Calculated properties

Q: What does r²SCANh give for Ga substituting for Al in In5AlAs6 (C2) (1 in 4)?
A: The computed widest DOS gap near the Fermi level EF is 0.943 eV and the computed energy of the lowest unoccupied state relative to the highest occupied state is 0.943 eV.

Q: What does r²SCAN+D3(BJ) give for Mg6W3O14N (Cm) (close dopant pair) (remark: doubtful)?
A: The computed widest DOS gap near the Fermi level EF is 1.374 eV.

Task: estimate the DD-RSH-CAM result for InAl3As2Sb2 (P-4m2).
Answer: computed widest DOS gap near the Fermi level EF 1.513 eV and computed energy of the lowest unoccupied state relative to the highest occupied state 1.513 eV

Task: estimate the HISS result for the neutral Zn self-interstitial (Zn_i) in CdZnSe2 (C2) (36-atom host supercell).
Answer: computed widest DOS gap near the Fermi level EF 0.946 eV and computed energy of the lowest unoccupied state relative to the highest occupied state 0.481 eV
As measured, undoped CdZnSe2 (alloy, F-43m) has a band gap of 2.1 eV (experimental value quoted from Adachi's 2009 compilation).